Ca₂Tl₂N in P-3m1, trigonal by rev-vdW-DF2 => average volume per atom 23 Å³/atom
Nd₃MnBi₅ in P6₃/mcm, hexagonal by r²SCAN+rVV10 => average volume per atom 29 Å³/atom [measured: volume = 28.09 Å³/atom (193 K, diffraction)]
LiSbO₃ (lithium metaantimonate) in R3c, rhombohedral by r²SCAN => max. principal κ_L (300 K, BTE, r2SCAN) 22.45 W/(m·K)
Zn₂Si₂BiAs₃ in C2, monoclinic by phonons at Γ and the response to a field (r²SCAN) => static permittivity entered in the AMSET transport calculation 15.3, effective polar optical phonon energy 27 meV
Ca4GaSi3 in Pmm2 by Meep, on r²SCAN => extinction ratio of the wire grid at 365 nm 27.1 dB, WGP transmission T (λ = 365 nm) 65 %
Sr₃ZnAl₄ in P6₃mc, hexagonal, spin-orbit: if heavy by phonons alone in r²SCAN, at 300 K => phonon-limited electrical resistivity at room temperature 42.69 μΩ cm, electron λ_mfp (300 K, r2SCAN, any SOC correction applied) 7.4 nm
Cu₂MnAl Heusler alloy (110) surface by r²SCAN => surface energy γ 1.6 J/m2
LuMoO₄ in P2/c, monoclinic by r²SCANh => net magnetization 0.0 μB per atom
MgSb₄Te₇ in P-3m1, trigonal by r²SCAN's bands fitted to HSE06's (with spin-orbit coupling) => electronic band gap used (HSE06 hybrid functional, spin-orbit effects included) 0.05 eV
Dy2MgS4 in Fd-3m by a photodiode's simulation (drift-diffusion, with HSE06's gap and AMSET on r²SCAN's bands) => photodiode 3 dB bandwidth 2.12 GHz, bandwidth-efficiency product (BEP) 1.94 GHz, saturation photocurrent density 384.1 A/cm², QE at 355 nm 92 %
Gd₃CuO₆ in P-1, triclinic by r²SCANh => formation energy from the elements -3.0 eV/atom
Zn₂SiS₄ in I-42m, tetragonal, temperature: 300 by GGA-PBEsol => largest principal value of the PBEsol BTE lattice thermal conductivity tensor at room temperature 14.56 W/(m·K), average lattice thermal conductivity of the isotopically pure crystal at room temperature (BTE, PBEsol) 12.52 W/(m·K), 4ph share of the total scattering rate of heat-carrying phonons in a PBEsol phonon BTE calculation at room temperature 10.6 %, Λ_50 (PBEsol phonon BTE, 300 K) 151.0 nm, a-axis lattice thermal conductivity at room temperature (BTE, PBEsol) 10.83 W/(m·K), κ_L along b at room temperature (BTE, PBEsol) 10.83 W/(m·K)
Li3CuNb4O12 in P1 by DD-r²SCANH with spin-orbit coupling => computed energy gap 2.7 eV
CsAu₂In₂ in C2/m, monoclinic by r²SCAN => density 8.37 g/cm3, cohesive energy E_c 2.79 eV/atom, density of states at the Fermi level 0.38 per eV per atom
gamma-In2Se3 in P61 by strained cells' stresses (r²SCAN+rVV10) => P-wave modulus (AMSET input) 46 GPa
ScVO₃ in Ibca, orthorhombic, temperature: 300 by r²SCAN+U => Γ_4ph/Γ_total of heat-carrying phonons at room temperature (r2SCAN+U, BTE) 2.2 %, phonon mean free path at 50% cumulative lattice thermal conductivity at room temperature (BTE, r2SCAN+U) 86.4 nm
Cs₂Li₂GeO₄ in P-1, triclinic by r²SCAN, at 300 K with vibrations => equilibrium volume at room temperature (r2SCAN + phonons) 17.11 Å³/atom [measured: volume = 16.72 Å³/atom (diffraction)]
Y₃ScO₆ in R-3, rhombohedral by DD-RSH-CAM with spin-orbit coupling => computed energy gap 7.6 eV
chalcopyrite cadmium silicon diphosphide by r²SCAN+rVV10 => formation energy from the elements -0.3 eV/atom [measured: formation enthalpy = -108.8 kJ/mol, or -0.2819 eV/atom]
mullite-type Bi₂Ga₄O₉ by HSE06, of the electrons alone, at long wavelengths => birefringence δ 0.057, refractive index n 2.006 [measured: refractive index = 2.172 (at 580 nm, greatest principal value, prism method)]
Bi2FeO6 in P-1, temperature: 300 by r²SCAN (remark: without scattering by spins) => max. principal κ_L (300 K, BTE, r2SCAN) 2.02 W/(m·K), mean κ_lat at room temperature with no phonon–isotope scattering (r2SCAN phonon BTE) 1.75 W/(m·K), BTE-calculated LTC along the a axis at room temperature using r2SCAN 1.77 W/(m·K), b-axis lattice thermal conductivity at room temperature from the Boltzmann transport equation with r2SCAN 1.81 W/(m·K), c-axis lattice thermal conductivity at room temperature from the Boltzmann transport equation with r2SCAN 1.81 W/(m·K)
LaAs₂ (lanthanum diarsenide) in P2₁/c, monoclinic by HSE => formation energy from the elements -1.2 eV/atom
Cu₂GeSeS₂ in Imm2, orthorhombic by r²SCAN+rVV10 => formation energy from the elements -0.4 eV/atom
Ca₂Co₁₂P₇ in P-6, hexagonal by r²SCAN => elastic shear modulus 110 GPa, modulus of elasticity 275 GPa
CaIr2Si2 in I4/mmm by r²SCAN => net magnetization 0.0 μB per atom
BiTaO4 in P-1 by HSE => computed energy gap 4.2 eV [measured: band gap = 3.06 eV (powder, UV-vis diffuse reflectance)]
Ba₂ZnTeO₆ in Fm-3m, cubic by r²SCANh => static dielectric constant 18
Cu2ZnGeTeS3 in Cm, (010) surface by r²SCAN => surface energy γ 0.5 J/m2
Ni₃PdSi₄ in P2₁/m, monoclinic by r²SCAN => density 6.48 g/cm3, formation energy ΔE_cp relative to the most competing phases 32 meV per atom, cohesive energy E_c 5.05 eV/atom, density of states at the Fermi level 0.27 per eV per atom
Cu₃ScO₆ in Cmmm, orthorhombic by HSE => phonon mean free path at 50% cumulative lattice thermal conductivity at room temperature (BTE, HSE06) 131.7 nm, proportion of heat-carrying phonon scattering due to 4-phonon interactions at room temperature (Peierls-Boltzmann equation, HSE06 hybrid functional) 11.9 %
AcSiS₃ (011) surface in P2₁/c, monoclinic by r²SCAN => surface energy γ 0.4 J/m2
LiCaSb in Pnma, orthorhombic by DD-RSH-CAM with spin-orbit coupling => computed DD-RSH-CAM E_g(min. direct) − E_g(fundamental) 0.00 eV